Calculated properties

r²SCAN gives TaNbO₄ in C2/m, #12 a formation energy of -2.8 eV/atom. r²SCAN gives Rh6Ga5 in I4/mmm a density of 10.73 g/cm³, an energy above competing phases of 2 meV/atom, a cohesive energy of 4.92 eV/atom and a states at Fermi level of 0.40 per eV per atom. HSE06 predicts that Mg₈ZnN₆ in Fmmm, #69 has a calculated band gap of 1.7 eV. r²SCAN gives TaPt₃ in Pm3̄m, #221 (NM calculation) a density of 20.32 g/cm³, a cohesive energy of 6.82 eV/atom and a states at Fermi level of 1.305 per eV per atom. HSE06, with r2SCAN's spin-orbit correction predicts that Ag₂Ga₂TeS₃ in C2, #5 has a calculated band gap in the cell of 1.94 eV. r²SCAN gives Ba₃WN₄ in Pbca, #61 a magnetic moment of 0.0 μB/atom. G0W0@r2SCAN predicts that Li₂MnWO₆ in R3, #146 (start: r²SCAN) has a band gap by G0W0 from r2SCAN of 2.46 eV, a least direct gap within one spin by G0W0 from r2SCAN of 2.50 eV, a splitting of the conduction edge between the spins by G0W0 from r2SCAN of 0.00 eV and a splitting of the valence edge between the spins by G0W0 from r2SCAN of 0.00 eV. AFQMC on the volume (with the RPA's size correction) gives BeGeAsP in Cc a bulk modulus by AFQMC of 89.6 GPa, a volume by AFQMC of 18.48 Å³ per atom and a correction by AFQMC to the volume of -0.5 %. r2SCAN+U gives SrMnP₂O₇ (strontium manganese pyrophosphate) in P2₁/c, #14 a bulk modulus of 68 GPa. r²SCAN predicts that Y4Cd3In in R-3m has a formation energy of -0.5 eV/atom. r2SCAN+rVV10 predicts that the (150) surface plane of Pb₅ZrTi₄O₁₅ (PZT 20/80) in Cmm2, #35 has a surface energy of 1.0 J/m2. HSE06 predicts that Ca2NF in R-3m has a calculated band gap of 3.1 eV. r²SCAN predicts that K₂Cu₂Te₅ in Cmcm, #63 has a density of 5.20 g/cm³, an energy above competing phases of 14 meV/atom, a cohesive energy of 2.83 eV/atom and a states at Fermi level of 0.06 per eV per atom. r²SCAN predicts that the (321) surface plane of A15 niobium-germanium has a surface energy of 2.1 J/m2. an optimally tuned hybrid (PBE-based, with a spin-orbit correction) predicts that hexagonal CsMgCl3 in P63/mmc has a calculated excess of the least direct gap over the band gap, by the optimally tuned hybrid of 0.00 eV. r2SCAN+rVV10 gives Ge₃TeSe₂ in P3m1, #156 a formation energy of -0.1 eV/atom. r2SCAN+U predicts that SnV₃O₈ in P1, #1 has a volume of 10 Å³/atom. vdW-DF3-opt2 predicts that Bi₂OSe₂ in P4/nmm, #129 has a density of 8.13 g/cm³ and an energy above competing phases of 36 meV/atom. diffusion Monte Carlo on cohesion (with LDA's fixed nodes) predicts that CsClO4 in Pnma has a cohesive energy by diffusion Monte Carlo of 2.80 eV per atom. r²SCAN gives the (101̄0) surface plane of Hf₂Mn₃Ge in P6₃/mmc, #194 a work function of 4.4 eV. r²SCAN predicts that V8Ga4CN3 in P-3m1 has a largest atomic moment of 0.78 μB, a magnetisation of 0.00 T, a size of the spin polarisation at Fermi level of 0.00 % and a lead of parallel spins over the best other order of -5 meV per magnetic atom. a learned potential, quasi-harmonic to first order, on a structure that the potential relaxed and DFT didn't gives Ti₂PdCu₂ in P4/nmm, #129 a thermal expansion along c at 300 K by a learned potential of 11.0 10⁻⁶/K. r2SCAN+U gives Li₂NiSiO₄ (lithium nickel silicate) in Pmn2₁, #31 a density of 3.42 g/cm³ and an energy above competing phases of 34 meV/atom. r2SCAN+rVV10 predicts that the (110) surface plane of anti-Ruddlesden–Popper Ba₄As₂O in I4/mmm, #139 has a surface energy of 0.6 J/m2. r²SCAN predicts that NaGaP in P-3m1 has a bulk modulus of 25 GPa. r²SCAN gives Ti₄GeN₃ in P6₃/mmc, #194 a volume of 11 Å³/atom. r2SCAN+rVV10 predicts that the (201) surface of Sb3Se4 in C2/m has a surface energy of 0.1 J/m2. r²SCAN predicts that Sr₃Bi₂O₆ in I4/mmm, #139 has a formation energy of -2.1 eV/atom. r²SCAN predicts that HfCoGe in Pnma, #62 has a magnetic moment of 0.3 μB/atom. r²SCAN gives Na4TeO5 in P-1 a formation energy of -1.7 eV/atom. r²SCAN gives AlHf₃N₂ in P6₃/mmc, #194 a volume of 14 Å³/atom. r²SCAN gives half-Heusler titanium nickel tin a volume of 17 Å³/atom. When it is measured, the volume is 17.44 Å³/atom (diffraction).